With LDA, we obtain for α-GaGeTe an atomic volume of 26.4 Å^3/atom.

Calculations on trigonal titanium tungsten nitride TiWN (space group P3m1, trigonal) with SevenNet-0 (machine-learned potential) yield a second-order elastic constant C44 of 96.67 GPa.

With PBEsol+D3, we obtain for zinc-blende GaAs (space group F-43m, cubic) a theoretical electronic band gap of 0.34 eV. In the lab, it shows a band gap of 1.42 eV (298 K, direct).

With rigid-ion Morse (force field), we obtain for monoclinic ZnSiO3 (space group C2/m, monoclinic) (remark: doubtful: it relaxed to a cell whose proportions differ from the given one's by over 8%; without LO-TO splitting) a highest optical phonon frequency at Γ of 967 1/cm.

Calculations on an isolated sheet of monoclinic In3GaTe2Se2 (space group Cm, monoclinic) (2 layers) with LDA yield a cleaving energy of 0.15 J m-2.

Calculations on Hf2Zr2N3 (space group R3m) with PBE yield a cell parameter a of 3.220 angstrom and a c of 31.95 angstrom.

Calculations on the (110) surface of zinc-blende CdTe (space group F-43m) (11.5 Å film) with HSE06@PBE yield a theoretical electronic band gap of 2.04 eV. As measured, bulk CdTe (sphalerite, F-43m) has a band gap of 1.5 eV (at Γ).

Calculations on orthorhombic Cd3S2Se (space group Imm2, orthorhombic) with PET-OMAD-S (machine-learned potential) yield an E_f of -0.61 eV/atom.

With PBE, we obtain for paraelectric LiTaO3 an atomic volume of 10.9 Å^3/atom. In the lab, LiTaO3 (R3c) shows a volume of 10.56 Å³/atom (diffraction).

With PW91, we obtain for the (010) surface of orthorhombic Si3Ge2Sn (space group Imm2, orthorhombic) (8.1 Å film, hydrogen-capped) a theoretical smallest valence-to-conduction band gap at the same k-point of 0.890 eV.

Calculations on an isolated sheet of monoclinic BiSb3Se2Te4 (space group Cm, monoclinic) (2 layers) with RPBE+D3 (remark: doubtful) yield a VBM depth below vacuum of 4.51 eV.

Calculations on a substitutional Bi impurity at the Te site (next to 3 Hg and 1 Zn) in trigonal cadmium mercury zinc telluride Cd2HgZnTe4 (space group P3m1, trigonal) (1 in 16) with HSE06 (remark: doubtful) yield a M_tot per cell of 0.000 μB and a largest atomic spin magnetic moment of 0.000 μB.